Computed values

wurtzite indium antimonide; DFT-HSE06; calculated bandgap 0.0 eV; vs experiment: InSb (cubic, F-43m): band gap 0.18 eV (300 K)
orthorhombic Sn₂CGe (Pmn2₁, no. 31), pressure: 3 GPa; DFT-PBE; calculated bandgap 0.0 eV
AgSbSe2 (P3m1), at 6 GPa; DFT-HSE06; calculated bandgap 0.4 eV; vs experiment: AgSbSe2 (Fm-3m) at ambient pressure: band gap 0.58 eV (298 K)
orthorhombic Zr₂HfSiO₈ (Cmm2, no. 35); PBE0; calculated bandgap 4.9 eV
L12 TaCo₃ (Pm3̄m, no. 221), (110) plane strained biaxially by -0.75%; optB88-vdW; calculated bandgap 0.0 eV
tetragonal BaTiO₂S (P4/mmm, no. 123), pressure: 7.5 GPa; DFT-HSE06; calculated bandgap 1.3 eV
InGaN2 (P-4m2), +1% biaxial strain in the (001) plane, other dimensions held; DFT-PBEsol; calculated bandgap 0.2 eV; vs experiment: In0.5Ga0.5N (alloy, wurtzite, P63mc): band gap 1.75 eV (film, 295 K, optical absorption)
rhombohedral RbBe₂BO₃F₂ (R32, no. 155); HSE06@PBE; calculated bandgap 7.9 eV; vs experiment: optical gap 8.18 eV (UV absorption edge)
rhombohedral AgLi₃Se₂ (R3̄m, no. 166); DFT-PBE; calculated bandgap 1.4 eV
2H-tin disulfide; HSE06+D3(BJ); calculated bandgap 2.1 eV; vs experiment: band gap 2.2 eV (298 K, direct)
zinc-blende GaP (F-43m); HSEsol; calculated bandgap 2.2 eV; vs experiment: band gap 2.3 eV (zincblende, 300 K)
Fe2Co5Pt3 (P3m1); DFT-r2SCAN; calculated bandgap 0.0 eV